First-principles data

Crystal & Space group & Case & measured & Functional & Remark & Result \\
\hline
MgHgSn$_2$P$_4$ & I$\bar{4}$, no. 82 & - & - & DD-RSH-CAM with spin-orbit coupling & - & calculated lowest direct band-to-band transition energy minus band gap in DD-RSH-CAM 0.00 eV \\
ZnCr$_5$Se$_8$ & F$\bar{4}$3m, no. 216 & (111) surface & - & r²SCAN & - & surface energy σ 0.7 J/m² \\
Ba$_5$B$_4$O$_{10}$F$_2$ & C2/c, no. 15 & - & - & a photodiode's simulation (drift-diffusion, with HSE06's gap and AMSET on r2SCAN's bands) & - & product of 3 dB bandwidth and QE 0.00 GHz; QE at 430 nm 0.00 % \\
K$_2$CuNbSe$_4$ & Fddd, no. 70 & - & - & r²SCAN & - & net spin moment 0.0 Bohr magnetons per atom \\
hafnium diselenide (HfSe$_2$) & P$\bar{3}$m1, no. 164 & - & smallest direct gap = 2.02 eV (1T, reflectivity), density = 7.46 g/cm³ & HSE06+D3 & - & calculated minimum direct band gap 2.06 eV; mass density 7.86 g cm⁻³; energy above the convex hull of competing phases -169 meV atom⁻¹ \\
Zn$_4$Se$_3$S & R3m, no. 160 & - & - & r²SCAN & - & r2SCAN phonon thermal conductivity in the a direction at room temperature from Boltzmann transport theory 15.99 W/(m·K); phonon thermal conductivity along b at room temperature from r²SCAN Boltzmann transport calculations 15.99 W/(m·K); c-axis lattice thermal conductivity at room temperature from the Boltzmann transport equation with r2SCAN 14.33 W/(m·K); phonon MFP at 50% of cumulative κ$_L$ at room temperature from the Boltzmann transport equation with r2SCAN 211.6 nm; mean κ$_{lat}$ at room temperature with no phonon–isotope scattering (r2SCAN phonon BTE) 16.11 W/(m·K); relative weight of four-phonon processes in the scattering of heat-conducting phonons at room temperature (r2SCAN Boltzmann transport) 14.0 % \\
pyrochlore samarium stannate & - & - & - & DD-r2SCANH & 4f levels left out & difference between the lowest direct and fundamental band gaps (E$_{dir}$ − E$_g$) in DD-r2SCANH 0.00 eV \\
CaPb$_3$ & Pm$\bar{3}$m, no. 221 & - & - & r²SCAN & - & compression modulus 42 GPa \\
AgCuInGaTe4 & I-4 & - & - & Kwant, on bands from HSE06 with spin-orbit coupling & - & peak tunnelling current density under forward bias 5.61 log₁₀ of A/cm²; zero-bias specific tunnel resistance -6.8 log₁₀ of Ω cm²; tunnelling current at a reverse bias of 0.3 V 6.6 log₁₀ of A/cm² \\
Zr3SnO8 & P1 & temperature: 300 & - & r²SCAN & - & maximum directional lattice thermal conductivity at room temperature from the Boltzmann transport equation with r2SCAN 7.55 W/(m·K); mean κ$_{lat}$ at room temperature with no phonon–isotope scattering (r2SCAN phonon BTE) 6.82 W/(m·K); relative weight of four-phonon processes in the scattering of heat-conducting phonons at room temperature (r2SCAN Boltzmann transport) 3.8 %; phonon MFP at 50% of cumulative κ$_L$ at room temperature from the Boltzmann transport equation with r2SCAN 34.7 nm; r2SCAN phonon thermal conductivity in the a direction at room temperature from Boltzmann transport theory 7.44 W/(m·K); phonon thermal conductivity along b at room temperature from r²SCAN Boltzmann transport calculations 6.71 W/(m·K) \\
Ca$_3$FeRhO$_6$ & R$\bar{3}$c, no. 167 & - & - & r²SCAN & - & compression modulus 136 GPa \\
BiMoO$_4$ & P$\bar{1}$, no. 2 & - & - & r²SCAN & - & V/N 13 Å3/atom \\
ZnAl$_4$As$_4$Se & R3m, no. 160 & - & - & r²SCAN & - & mass density 4.01 g cm⁻³; energy above the convex hull of competing phases 4 meV atom⁻¹; atomization energy per atom 3.65 eV atom⁻¹ \\
CdAlSbTe & R3m, no. 160 & - & - & HSE06 & - & calculated minimum direct band gap 1.70 eV; calculated fundamental gap including spin–orbit effects 1.45 eV; mass density 5.05 g cm⁻³; energy above the convex hull of competing phases 21 meV atom⁻¹ \\
Cu$_2$BeGeS$_4$ & I$\bar{4}$2m, no. 121 & - & - & r²SCAN & - & net spin moment 0.0 Bohr magnetons per atom \\
Sr3SbN & P63/mmc & - & Sr3SbN (Pm-3m): optical gap = 1.15 eV (at an unstated temperature, by diffuse reflectance, on a powder) & HSE06 & - & calculated minimum direct band gap 1.52 eV \\